beta-Cu2HgI4 [I-42m] | r2SCAN+rVV10 | volume: 32.1 Å3/atom [experiment: volume = 32.45 Å³/atom (diffraction)]
Ca3Fe2O5Cl2 [I4/mmm] | r2SCAN+U | crystal density: 3.67 g/cm³ | energy above the convex hull of competing phases: 20 meV/atom